anhydrous phase B (Mg14O24Si5), (001) biaxial strain, ε = -1% by PET-MAD-S 1.6+D3(BJ) (machine-learned potential) => V/N 9 Å³ per atom [experiment: unstrained Mg14O24Si5 (Pbam): volume 9.72 Å³/atom (diffraction)]